Calculated properties

Within HSEsol, a two-dimensional structure of Bi2 Ge1 Te4 (both in-plane lattice constants changed by +1%) (remark: doubtful) is found to have an ionization potential of 5.65 eV. Bi1 Li1 O6 Ti2 in R3 (biaxial ε_∥ = +2%, (0001) plane) was studied in r2SCAN (remark: doubtful), where its electron effective mass equals 1.09 mₑ. Ni was studied in r2SCAN, where its DOS within ~0.2 eV of E_F equals 1.421 states/eV per atom, its ⟨v_F⟩ equals 3.228 10⁵ m/s, its spin polarization near the Fermi level equals -80.13 % and its largest single-site spin moment (m_max) equals 0.789 Bohr magnetons. When it is measured, the ordered moment is 0.6 μB (for Ni, reduced to saturation at 0 K). Within PBEsol, Al2 In1 O6 Sc1 in P3̄m1 (uniaxial strain ε = -1% along [112̄0]) is found to have a mean transverse strain ε_trans of 0.321 %. Within r2SCAN, HfTiF8 in P2 is found to have a computed E_g^dir of 5.147 eV. Within PBE, Li8 O6 Sn1 in R3̄ is found to have an electron effective mass of 0.60 mₑ. K4CdAsP in R3m was studied in PET-OMat-S+D3(BJ) (machine-learned potential), where its formation energy per atom equals -0.37 eV/atom. Within LDA, In1 N4 Sc1 Y2 in Cccm is found to have an electron effective mass of 0.28 mₑ. orthorhombic PtSi in Pnma (biaxial ε_∥ = -3.6%, (001) plane) was studied in r2SCAN, where its lattice constant a equals 5.419 Å, its b equals 3.484 Å, its c equals 6.165 Å, its mass density equals 12.74 g/cm3, its average nearest-neighbor distance equals 2.405 Å and its smallest first-neighbour distance of platinum equals 2.405 Å. Measurements on PtSi (Pnma) find a = 5.577, b = 3.587, c = 5.916 Å (diffraction, on the paper's own axes). Measurements on unstrained PtSi (MnP type, Pnma) find a density of 12.4 g/cm³. Within PET-MAD-S 1.6 (machine-learned potential), Mg2CdCaS4 in Cm is found to have a min. optical phonon freq. at Γ (imag. as negative) of 57.98 cm^-1. Hg2 S1 Te1 in P4̄m2 was studied in PBE0, where its computed bandgap equals 0.55 eV. Within PET-OMat-S (machine-learned potential), C4 Ta5 Ti3 in P3m1 (biaxial ε_∥ = -3%, (0001) plane) is found to have a mean atomic volume of 13.0 A^3/atom. Within PBE, P1 Ta1 in P6̄m2 (at the lattice parameters of MoP) is found to have a total DOS at the Fermi energy of 0.147 states/eV per atom. Within MS2, Br4 F2 Na3 Sc1 in I4/mmm (remark: doubtful: it includes the strain energy of another functional's geometry) is found to have a formation energy per atom of -2.16 eV/atom. Within HSE06@PBE, BaZrO3 in Cmmm (on the lattice of PbZrO3) is found to have a computed E_g^dir of 5.149 eV. In experiments on unstrained BaZrO3 (cubic perovskite, Pm-3m), the smallest direct gap is 4.89 eV (UV-visible transmittance). Within HSE06@PBE, Br1 I1 Pb1 in R3m (biaxial ε_∥ = -1.2%, (0001) plane) is found to have a computed bandgap of 3.10 eV. VNbO4 in Pmma (spins alternating (010) planes) was studied in PBEsol, where its net magnetic moment μ equals 0.00 μB/atom. Within PBE+D3(BJ), bcc As is found to have a DOS within ~0.4 eV of E_F of 0.523 states/eV per atom and an E − E(Pm3̄m) of 303.2 meV atom⁻¹. Ni1 Pd1 Pt1 Ru3 in Pmm2 was studied in PBE, where its DOS within ~0.2 eV of E_F equals 1.524 states/eV per atom. t-ZrO₂ was studied in r2SCAN, where its B_0 equals 190 GPa. When ZrO2 (ZrO2 type, 7-coordinated, P21/c) is measured, the bulk modulus is 210 GPa. Within PBE, Ba1 O6 Sr1 Ti2 in Imm2 (biaxial ε_∥ = +3.6%, (010) plane) is found to have an electron effective mass of 0.99 mₑ. AuCrS2 in P-3m1 was studied in MACE-MPA-0 (machine-learned potential), where its second-order elastic constant C11 equals 104.7 GPa, its second-order elastic constant C12 equals 68.77 GPa, its second-order elastic constant C13 equals 77.98 GPa, its second-order elastic constant C33 equals 114.7 GPa and its second-order elastic constant C44 equals -77.69 GPa. Al4 As1 P3 in I4̄2m ((001) biaxial strain, ε_∥ = +1%, ε_⊥ = 0) was studied in PBEsol, where its electron effective mass equals 0.30 mₑ. Within MACE-MPA-0 (machine-learned potential), In2 Mn1 O6 Ti1 in P6̄m2 (uniaxial strain ε = -3% along [112̄0]) is found to have a mean atomic volume of 12.5 A^3/atom.